Calculated properties

compound; space group; case; functional; remark; result; observed
GaV2C MAX phase; -; (11-20) slab, 7.3 Å film; DFT (r2SCAN); -; work function 3.79 eV; -
orthorhombic divanadium pentoxide; Pmmn; vanadium-site Mg (Mg(V)), 12.5% Mg; DSH; doubtful: the cell's symmetry or starting geometry may have kept it from a lower structure; "calculated largest energy gap near the Fermi level 2.386 eV; calculated E_LUMO − E_HOMO 2.386 eV; net spin magnetization integrated over the cell 3 Bohr magnetons; largest on-site spin moment 1.923 Bohr magnetons"; undoped V2O5 (Pmmn): optical gap 2.31 eV (powder, diffuse reflectance)
SnPd4Mn2Sb; R-3m; -; DFT (r2SCAN); -; "DOS near E_F (about ±0.4 eV) 0.388 states/eV per atom; spin polarization near the Fermi level -6.91 %; largest on-site spin moment 4.313 Bohr magnetons"; -
NiPt2; I4/mmm; (100) slab, 6.8 Å film; hybrid DFT (HSE06); -; work function 4.66 eV; -
IrLi2Na2O4; C2/m; -; DFT (r2SCAN); -; "unit-cell parameter a 10.46 Å; length of lattice vector b 3.195 Å; c 7.616 Å; density ρ 5.239 g cm⁻³; mean NN distance 2.017 Å; cell angle beta (conventional cell) 128.1 °"; -
Bi3LiO4At2; C2; O-site Cl (Cl(O)), 1 in 12; DFT (r2SCAN); -; "unit-cell parameter a 5.764 Å; length of lattice vector b 13.82 Å; c 5.804 Å; ⟨d⟩ from the doped site to its 4 NNs 2.730 Å; volumetric strain based on volume per atom 5.760 %"; -
Zn4Pt2La; P4_2/mnm; (001) slab, 10.5 Å film; DFT-PBEsol; -; surface energy σ 1.39 J m-2; -
orthorhombic strontium tin oxide; Pnma; -; CAM-B3LYP; -; "calculated largest energy gap near the Fermi level 6.636 eV; calculated E_LUMO − E_HOMO 6.636 eV"; optical gap 4.1 eV (roughly, an indirect gap, at an unstated temperature)
Hg6AsP3Cl4; P1; -; r2SCAN+D3(BJ); -; "hole conductivity effective mass (directional harmonic mean) 0.314 m_0; mixing energy relative to Hg3As2Cl2 and Hg3P2Cl2 in the P-1 structure 3.002 meV atom⁻¹"; -
GaBa2Si3; Fmmm; neutral Ga interstitial (Ga(i)), 24-atom cell; DFT (r2SCAN); -; largest host-atom relaxation distance 0.314 Å; -
Al2AuZr; -; slab model of the (001) surface, about 13 Å thick (on the ordered crystal's own axes), with In for the outermost Al; hybrid DFT (HSE06); -; calculated electronic band gap 0.00 eV; -
ordered Hf0.5Ti1.5Mn; P4/mmm; (101) slab, 8.6 Å film; rMS-RPBEl; doubtful; total magnetic moment per atom 0.22 μB/atom; -
LaIrRhSb2; P4/nmm; (100) surface, 6.8 Å film; r2SCAN+SOC; doubtful: it includes the strain energy of another functional's geometry; surface energy σ 1.03 J m-2; -
iron pernitride; Pnnm; -; DFT-PBEsol; -; "v_L (polycrystal) 9.845 km/s; v_t (polycrystal) 5.874 km/s; Debye temperature (elastic) 995.5 K"; -
Al2ZnPtCa; I4mm; (100) slab, 12.4 Å film; DFT-PBEsol; -; DOS near E_F (about ±0.2 eV) 0.575 states/eV per atom; -
Zr3Hf4N7; C2/m; -; r2SCAN+SOC; -; DOS near E_F (about ±0.4 eV) 0.311 states/eV per atom; -
L12 titanium trialuminide; Pm-3m; Ti-site Pb (Pb(Ti)), 25% Pb; PBEsol+DMFT; -; "largest paramagnetic-state d-shell local moment at long times 0.157 Bohr magnetons; max. d-shell μ_inst 1.662 Bohr magnetons"; -
InAl5As6; C2; (100) surface, 12.2 Å film; r2SCAN+D4; -; calculated direct gap E_g,dir 1.421 eV; -
ordered PdNiGe0.5Si0.5; P4mm; Ni-site Co (Co(Ni)), 1 in 8; r2SCAN+rVV10; -; ΔE_sub 0.37 eV; -
protactinium(IV) chloride; I4_1/amd; (001) slab, 5.6 Å film; DFT (r2SCAN); doubtful; work function 4.92 eV; -
Na2HgSe2; I4/mmm; neutral Hg vacancy, 25-atom cell; DFT-PBEsol; -; "calculated largest energy gap near the Fermi level 1.118 eV; calculated E_LUMO − E_HOMO 0.000 eV"; -
ordered Cd0.8Hg0.2Se0.2Te0.8; Cm; (010) slab, 9.1 Å film; DFT (LDA); -; EA 4.41 eV; -
iridium; -; slab model of the (0001) surface, about 13 Å thick; DFT (r2SCAN); -; work function 5.49 eV; -
Pd2AuAg2In2; C2/m; (100) surface, 4.6 Å film; DFT (r2SCAN); -; "mean NN distance 2.724 Å; extent of the slab's atomic coordinates along the surface normal 3.609 Å; minimum interatomic distance 2.649 Å"; -